Formula	Symmetry	System	Method	Result	measured
PdMg	Pnma	-	LDA	average volume per atom 15 A^3/atom	PdMg (Pm-3m): volume = 15.19 Å³/atom (diffraction)
ScVO3	Pnma	neutral Sc vacancy	r²SCAN	change in net magnetic moment per vacancy 1 Bohr magnetons	-